## PtRhIrTi (space group Pmmm, No. 47)
DFT-r2SCAN results
unit-cell edge length a: 3.809 Å
unit-cell parameter b: 3.863 Å
length of lattice vector c: 3.901 Å
density ρ: 15.56 g/cm^3
average nearest-neighbor distance: 2.713 Å
minimum distance from Pt to its nearest neighbors: 2.713 Å

## Cd2Mg2S3Se (space group Pmm2), at 2 GPa
DFT-r2SCAN results
unit-cell edge length a: 4.093 Å
unit-cell parameter b: 4.102 Å
length of lattice vector c: 11.45 Å
density ρ: 3.875 g/cm^3
average nearest-neighbor distance: 2.467 Å
minimum distance from Se to its nearest neighbors: 2.526 Å

## Zn2BeSTeSe (space group C2, No. 5)
DFT-r2SCAN results
unit-cell edge length a: 5.543 Å
unit-cell parameter b: 16.79 Å
length of lattice vector c: 5.552 Å
density ρ: 4.865 g/cm^3
average nearest-neighbor distance: 2.352 Å
β (conventional cell): 90.42 °

## AlInSbBi (space group Pmm2, No. 25)
DFT-r2SCAN results
unit-cell edge length a: 4.551 Å
unit-cell parameter b: 4.581 Å
length of lattice vector c: 6.466 Å
density ρ: 5.821 g/cm^3
average nearest-neighbor distance: 2.755 Å
minimum distance from Al to its nearest neighbors: 2.710 Å

## Ge4Si3C (space group Pm, No. 6), biaxially strained by -2.4% in the (100) plane
DFT-r2SCAN results
unit-cell edge length a: 6.533 Å
unit-cell parameter b: 3.642 Å
length of lattice vector c: 6.368 Å
density ρ: 4.472 g/cm^3
average nearest-neighbor distance: 2.172 Å
minimum distance from Si to its nearest neighbors: 1.991 Å

## LaMnSi (space group P4/nmm)
r2SCAN+D3(BJ) results
unit-cell edge length a: 3.957 Å
density ρ: 5.867 g/cm^3
average nearest-neighbor distance: 2.626 Å
experiment: a = 4.181 Å

## Zr3C2 (space group P-3m1)
DFT-r2SCAN results
unit-cell edge length a: 3.349 Å
length of lattice vector c: 8.100 Å
density ρ: 6.285 g/cm^3
average nearest-neighbor distance: 2.285 Å
minimum distance from C to its nearest neighbors: 2.258 Å
longest C bond length in the first coordination shell: 2.393 Å

## Cr3N (space group P6322, No. 182), biaxially strained by -1.5% in the (0001) plane
DFT-r2SCAN results
unit-cell edge length a: 4.563 Å
length of lattice vector c: 4.366 Å
density ρ: 7.171 g/cm^3
average nearest-neighbor distance: 1.894 Å
minimum distance from Cr to its nearest neighbors: 1.894 Å
longest Cr bond length in the first coordination shell: 1.894 Å

## In2BP3 (space group I-4m2, No. 119)
DFT-PBEsol results
unit-cell edge length a: 3.746 Å
length of lattice vector c: 17.15 Å
density ρ: 4.601 g/cm^3
average nearest-neighbor distance: 2.302 Å
minimum distance from B to its nearest neighbors: 2.130 Å
longest B bond length in the first coordination shell: 2.130 Å

## alpha-PbO2-type GeO2, biaxially strained by +1.5% in the (001) plane
DFT-r2SCAN results
unit-cell edge length a: 4.375 Å
unit-cell parameter b: 5.406 Å
length of lattice vector c: 4.722 Å
density ρ: 6.223 g/cm^3
average nearest-neighbor distance: 1.869 Å
minimum distance from O to its nearest neighbors: 1.869 Å
experiment: unstrained GeO2 (phase not stated): density 4.25 g/cm³

## InScY2N4 (space group Cmmm, No. 65)
DFT-r2SCAN results
unit-cell edge length a: 6.694 Å
unit-cell parameter b: 9.521 Å
length of lattice vector c: 3.370 Å
density ρ: 6.086 g/cm^3
average nearest-neighbor distance: 2.333 Å
minimum distance from N to its nearest neighbors: 2.271 Å

## PdRb2S2 (space group Immm, No. 71)
DFT-r2SCAN results
unit-cell edge length a: 3.652 Å
unit-cell parameter b: 7.366 Å
length of lattice vector c: 9.846 Å
density ρ: 4.281 g/cm^3
average nearest-neighbor distance: 2.786 Å
minimum distance from S to its nearest neighbors: 2.390 Å

## Se (space group C2/m, No. 12), 3 GPa
r2SCAN+D3(BJ) results
unit-cell edge length a: 10.99 Å
unit-cell parameter b: 7.451 Å
length of lattice vector c: 5.371 Å
density ρ: 5.232 g/cm^3
average nearest-neighbor distance: 2.152 Å
minimum distance from Se to its nearest neighbors: 2.151 Å
experiment: Se (γ) at ambient pressure: density 4.82 g/cm³

## MoNb2Zr3N6 (space group P3m1, No. 156)
DFT-r2SCAN results
unit-cell edge length a: 3.053 Å
length of lattice vector c: 16.65 Å
density ρ: 7.901 g/cm^3
average nearest-neighbor distance: 2.218 Å

## InPtZr6 (space group Pm-3, No. 200)
DFT-r2SCAN results
unit-cell edge length a: 5.534 Å
density ρ: 8.399 g/cm^3
average nearest-neighbor distance: 2.786 Å

## Sn8AuAg (space group C222, No. 21), biaxially strained by -2% in the (100) plane
DFT-r2SCAN results
unit-cell edge length a: 6.646 Å
unit-cell parameter b: 11.91 Å
length of lattice vector c: 6.382 Å
density ρ: 8.248 g/cm^3
average nearest-neighbor distance: 2.884 Å
minimum distance from Au to its nearest neighbors: 2.878 Å